First-principles data

Sn2Ta2O7 (Fd-3m) was studied in HSE06, where its lattice parameter a equals 10.617 Å. When Sn2Ta2O7 (Fd-3m) is measured, a = 10.57 Å (sukulaite).
Within r2SCAN, VAu2 (Cmcm, orthorhombic) is found to have a volume per atom of 16.8 Å³/atom. Measurements on it find a volume of 15.93 Å³/atom (diffraction).